Calculated properties

When Sc$_{4}$PtAl [F$\bar{4}$3m, no. 216] is calculated with r²SCAN, the compression modulus is 84 GPa.

We ran r²SCAN on rhombohedral LaGaO3 [R-3c] and found that its density is 7.23 g cm⁻³. As measured, LaGaO3 (perovskite, Pnma) has a density of 7.208 g/cm³ (from unit-cell volume).

We ran r²SCAN on Ag$_{2}$Au$_{8}$Zn$_{3}$ [Cmmm, no. 65] and found that its V/N is 18.1 A^3/atom.

We ran r²SCAN on V$_{4}$Ru$_{3}$Rh [P4/mmm, no. 123] and found that its V/N is 13.6 A^3/atom.

We ran r²SCAN on Y$_{2}$ScGaO [P4/mmm, no. 123] and found that its ħω_p is 3.73 eV, its √⟨v_F²⟩ is 3.80 ×10⁵ m/s, its interconnect figure of merit ρλ is 14.1 ×10⁻¹⁶ Ω m², its smallest principal plasma frequency is 3.67 eV, its largest principal value of ω$_{p}$ is 3.75 eV and its figure of merit ρλ along the optimal transport axis is 13.8 ×10⁻¹⁶ Ω m².

When La$_{6}$Zn$_{5}$Sb [Cmmm, no. 65] is calculated with r²SCAN, the mean La Bader volume is 25.6 Å^3, the mean Zn Bader volume is 27.3 Å^3 and the mean Sb Bader volume is 38.1 Å^3.

When K$_{2}$MnInCl$_{6}$ [P$\bar{1}$, no. 2] is calculated with r2SCAN+U+rVV10 shifted to the HSE06 gap, the refractive index extrapolated to infinite wavelength is 1.80, the high-frequency dielectric constant is 3.25, the refractive index at 589 nm is 1.87, the Δn(λ → ∞) is 0.039, the birefringence at 589 nm is 0.077 and the photon energy at which the direct absorption coefficient reaches 1 μm⁻¹ is 2.53 eV.

We ran r2SCAN shifted to the HSE06 gap on yttrium orthoaluminate [Imma, no. 74] and found that its refractive index extrapolated to infinite wavelength is 1.92, its high-frequency dielectric constant is 3.68, its refractive index at 589 nm is 1.94, its Δn(λ → ∞) is 0.055, its birefringence at 589 nm is 0.058 and its Abbe number is 57. Measurements on YAlO3 (Pnma) find a refractive index of 1.96 and a size of the birefringence of 0.017 (single crystal, at 589 nm). Measurements on YAlO3 (orthorhombic distorted perovskite (Pbnm), Pnma) find an electronic permittivity of 3.625 (single crystal, along b, 300 K, spectroscopic ellipsometry).

When ZrRuIn$_{5}$ [P4/mmm, no. 123] is calculated with r²SCAN, the V/N is 21.6 A^3/atom.

When SrY$_{2}$Ir$_{9}$ [R$\bar{3}$m, no. 166] is calculated with r²SCAN, the Ir–Ir nearest-neighbor distance is 2.62 angstrom, the closest Y–Ir contact distance is 3.05 angstrom and the closest Sr–Ir contact distance is 3.08 angstrom.

When Cs$_{2}$Sc$_{2}$HfS$_{6}$ [C2/m, no. 12] is calculated with r2SCAN+rVV10 shifted to the HSE06 gap, the refractive index extrapolated to infinite wavelength is 2.29, the high-frequency dielectric constant is 5.26, the refractive index at 589 nm is 2.44, the Δn(λ → ∞) is 0.152, the birefringence at 589 nm is 0.215 and the Abbe number is 11.

We ran r²SCAN on CoRhPd [Cmcm, no. 63] and found that its V/N is 13.4 A^3/atom.